Computed values

formula & space group & theory & average volume per atom [Å³/atom] & lab value \\
\hline
hexagonal CW & P6$_{3}$mc & MACE-MPA-0 (machine-learned potential) & 12 & CW (P-6m2): volume = 10.38 Å³/atom (diffraction) \\
hexagonal GaTi$_{2}$ & P6$_{3}$/mmc & DFT-PBE & 16 & volume = 16.15 Å³/atom (diffraction) \\